Formula & Space group & System & Functional & Remark & Result & experiment \\
\hline
lutetium copper oxide LuCu$_{2}$O$_{4}$ & I4$_{1}$/a & - & DFT-r2SCAN & - & heat of formation -1.89 eV per atom & - \\
CeAu2Al2 & P4/nmm & (112) surface & DFT-r2SCAN & - & electron work function 3.87 eV & - \\
lithium indate & R$\bar{3}$m & - & DFT-HSE06 & - & theoretical minimum direct energy gap 4.10 eV; theoretical band gap in the presence of spin-orbit coupling 3.98 eV & LiInO2 (tetragonal, I41/amd): band gap = 4.0 eV (powder, UV-vis diffuse reflectance) \\
kyanite (Al2SiO5) & P-1 & interstitial Mg & r²SCAN, against HSE06's band edges & - & donor ionisation energy (E$_{C}$ − E$_{D}$) 2.19 eV; ionisation energy of the defect's deepest level with respect to the closer band edge 2.19 eV & - \\
intermetallic MgPdIn$_{3}$ & C2/m & (001) facet & RPBE & relaxed again to a volume 9% larger than its try's & nitrogen adsorption energy calculated with the RPBE functional 1.11 eV & - \\
B3 beryllium sulphide & - & - & DFT-HSE06 & - & theoretical minimum direct energy gap 6.80 eV & - \\
mercury beryllium sulfide Hg$_{3}$BeS$_{4}$ & I$\bar{4}$2m & neutral $\mathrm{v_{S}}$ defect & r²SCAN+rVV10 & - & vacancy-induced Δμ$_{tot}$ 0.00 Bohr magnetons & - \\
thorium iron silicide ThFe$_{2}$Si$_{2}$ & I4/mmm & (103) facet & DFT-r2SCAN & - & surface formation energy 1.50 J/m² & - \\
GeMn$_{2}$Ni$_{2}$Si & Pmc2$_{1}$ & - & DFT-r2SCAN & - & volumetric mass density 7.21 g cm⁻³; E$_{compound}$ − E$_{competing}$ phases 9 meV per atom; energy of cohesion 4.47 eV per atom; DOS at the Fermi level 0.33 per eV per atom & - \\
Ga7AlBi8 & F-43m & - & DFT-PBEsol & - & volumetric mass density 7.14 g cm⁻³; DOS at the Fermi level 0.09 per eV per atom & - \\
Cd3BeSe4 & I-42m & - & r²SCAN+rVV10, without spin-orbit coupling, over all directions & - & electron band mass 0.14 m₀ & - \\
SrCu2Sn2 & C2/m & - & DFT-r2SCAN & - & volumetric mass density 6.72 g cm⁻³; E$_{compound}$ − E$_{competing}$ phases -2 meV per atom; energy of cohesion 3.60 eV per atom; DOS at the Fermi level 0.37 per eV per atom & - \\
intermetallic MgNi$_{4}$Zn$_{8}$ & I4/mmm & (111) facet, spin polarization neglected & DFT-r2SCAN & - & surface formation energy 1.48 J/m² & - \\
hafnium zirconium oxide Hf$_{3}$ZrO$_{8}$ & P$\bar{4}$m2 & - & DFT-r2SCAN & - & shear elastic modulus 46 GPa; elastic modulus 129 GPa & - \\
double perovskite barium manganese tungstate & - & - & r²SCAN+U & - & surface oxygen vacancy formation energy 4.54 eV & - \\
thorium nitride iodide & P4/nmm & - & r²SCAN+D4 & - & B$_{0}$ 35 GPa & - \\
holmium indium antimonide HoIn$_{15}$Sb$_{16}$ & Cm & spin polarization neglected & r²SCAN+rVV10 & - & heat of formation -0.21 eV per atom & - \\
half-Heusler PtSbSc & - & - & r²SCANh & - & average volume per atom 21.2 Å3/atom & - \\
intermetallic BaMg$_{5}$Cu$_{2}$ & Immm & (103) facet & DFT-r2SCAN & - & molecular H$_{2}$ adsorption energy (DFT, r2SCAN) -0.07 eV & - \\
In2AsP & P-4m2 & (112) surface & the study of adsorption in HSE06 (starting from r²SCAN+rVV10's structures) & - & O adsorption energy (HSE06) 1.08 eV; S adsorption energy (HSE06) 0.36 eV; HSE06 adsorption energy of O relative to that of S 0.72 eV & - \\
intermetallic YNiGa$_{4}$ & Cmcm & - & DFT-r2SCAN & - & volumetric mass density 7.02 g cm⁻³; E$_{compound}$ − E$_{competing}$ phases 8 meV per atom; energy of cohesion 3.92 eV per atom; DOS at the Fermi level 0.30 per eV per atom & - \\
hafnium titanium nitride HfTiN$_{2}$ & R$\bar{3}$m & - & DFT-r2SCAN & - & average volume per atom 10.6 Å3/atom & - \\
titanium tin oxide Ti$_{2}$Sn$_{3}$O$_{10}$ & Cmm2 & - & r²SCAN+rVV10 & - & B$_{0}$ 223 GPa & - \\
holmium rhodium silicide Ho$_{2}$Rh$_{3}$Si$_{5}$ & Ibam & (101) facet & DFT-r2SCAN & - & meta-GGA (r2SCAN) adsorption energy for *H -0.35 eV; meta-GGA (r2SCAN) adsorption energy for *S -1.945 eV; r2SCAN adsorption energy of H relative to that of S 1.60 eV & - \\
calcium palladium zinc phosphide Ca$_{2}$Pd$_{7}$ZnP$_{3}$ & I$\bar{4}$m2 & (105) facet & DFT-r2SCAN & - & surface formation energy 1.24 J/m² & - \\
intermetallic BaZn$_{11}$ & I4$_{1}$/amd & (110) facet & DFT-r2SCAN & - & electron work function 3.40 eV & - \\
NiAs-type palladium monotelluride & - & (10$\bar{1}$0) facet & DFT-PBEsol & - & electron work function 4.81 eV & - \\
distrontium iridium tetroxide & I4$_{1}$/acd & - & r²SCAN+rVV10 & - & shear elastic modulus 55 GPa; elastic modulus 146 GPa & - \\
scandium copper oxide Sc$_{3}$CuO & Cmcm & - & DFT-r2SCAN & - & average volume per atom 16.1 Å3/atom & - \\
SrTa2O6 & Pnma & (201) surface & HSE06, as a correction to r²SCAN & - & electron affinity χ calculated with HSE06 2.38 eV; HSE06 ionization potential 7.21 eV & - \\
indium bismuth phosphide In$_{2}$BiP & I$\bar{4}$2d & - & r²SCAN+rVV10 & - & average volume per atom 31.0 Å3/atom & - \\
beta1-InMg$_{3}$ & - & (10$\bar{1}$1) facet & DFT-r2SCAN & - & surface formation energy 0.62 J/m² & - \\